{"compound": "Bi2CuSbO4(TeO3)2", "space_group": "P-1", "system": "(110) surface", "method": "DFT-r2SCAN", "ionization energy [eV]": 4.6}
{"compound": "Na6Bi2O", "space_group": "C2/c", "system": "(111) surface", "method": "RPBE", "remark": "relaxed again to a volume 11% larger than its try's", "adsorption energy of H by RPBE [eV]": 0.47}
{"compound": "GaV4S8", "space_group": "F-43m", "experiment": "band gap = 0.26 eV (cubic lacunar spinel, single crystal, 300 K, infrared reflectivity)", "method": "DFT-HSE06", "calculated least direct gap [eV]": 0.96}
{"compound": "Hf2TiNb4C5", "space_group": "P-3m1", "method": "DFT-r2SCAN", "formation energy [eV per atom]": -0.8}
{"compound": "NaGeNbO5", "space_group": "P2_1/c", "method": "DFT-r2SCAN", "magnetic moment [μB per atom]": 0.0}
{"compound": "GaNb7O12", "space_group": "P-1", "method": "DFT-r2SCAN", "volume [Å³ per atom]": 13}
{"compound": "ZnAlON", "space_group": "R32", "system": "beryllium-on-aluminum substitution", "method": "r²SCAN, against HSE06's band edges", "defect's acceptor level, above the valence-band top [eV]": 1.19, "defect's deepest level, from the nearer band edge [eV]": 1.19}
{"compound": "Ga2GeO5", "space_group": "Pnma", "method": "DFT-r2SCAN", "volume [Å³ per atom]": 12}
{"compound": "Hf2GeSi", "space_group": "Pmma", "system": "(001) surface", "method": "DFT-r2SCAN", "surface energy [J/m²]": 1.1}
{"compound": "PdSbO4(010)", "space_group": "Cmmm", "method": "DFT-r2SCAN", "surface energy [J/m²]": 0.4}
{"compound": "NbAs(10-11)", "space_group": "P-6m2", "method": "DFT-r2SCAN", "surface energy [J/m²]": 1.9}
{"compound": "ZnS", "space_group": "P6_422", "experiment": "ZnS (phase not stated): bulk modulus = 76.3 GPa", "method": "DFT-PBEsol", "bulk modulus [GPa]": 88}
{"compound": "Ti3GeO8", "space_group": "C2/m", "method": "DFT-HSE06", "calculated band gap [eV]": 4.1}
{"compound": "K8H3O", "space_group": "R-3m", "method": "r²SCAN+rVV10", "largest atomic moment [μB]": 0.01, "magnetisation [T]": 0.01, "size of the spin polarisation at Fermi level [%]": 20}
{"compound": "LiZr4O4N2", "space_group": "P2/m", "method": "DFT-r2SCAN", "formation energy [eV per atom]": -2.6}
{"compound": "Mg3BN3", "space_group": "P4/mmm", "experiment": "Mg3BN3 (P63/mmc): volume = 12.46 Å³/atom (diffraction)", "method": "DFT-r2SCAN", "volume [Å³ per atom]": 11}
{"compound": "UZr3C4(100)", "space_group": "I4/mmm", "method": "RPBE", "remark": "on (100), N next to Zr, H to C", "energy of NH3's fragments side by side in RPBE [eV]": -0.34}
{"compound": "RbNaLi6Si8O20", "space_group": "C2/m", "method": "r²SCAN+rVV10", "volume [Å³ per atom]": 13}
{"compound": "NbPt(001)", "space_group": "Pmmn", "method": "DFT-r2SCAN", "work function [eV]": 3.8}
{"compound": "Pt4Cu2ZnAl(021)", "space_group": "Cmmm", "method": "DFT-r2SCAN", "work function [eV]": 4.8}
{"compound": "Ag7CmNbV7O8F32", "space_group": "P1", "method": "DFT-HSE06", "calculated band gap [eV]": 1.0}
{"compound": "BeGaAsTe", "space_group": "R3m", "method": "r²SCAN+rVV10", "binding energy of a hydrogen-like donor [meV]": 12.3, "orbital radius of a hydrogen-like donor [Å]": 53.6, "static permittivity that screens a point charge": 10.9}
{"compound": "PtSbI", "space_group": "P-1", "system": "ion: I, by: vacancy, directions: 1", "method": "r²SCAN+rVV10 (on a learned potential's structures, which DFT didn't relax again where its forces were small, with any size correction from that potential's own relaxations)", "migration barrier for I by vacancies along the easiest path [eV]": 0.77}
{"compound": "ZnGa3ON3", "space_group": "P1", "method": "DFT-r2SCAN", "density [g/cm³]": 6.00, "energy above competing phases [meV/atom]": 32, "cohesive energy [eV/atom]": 4.27}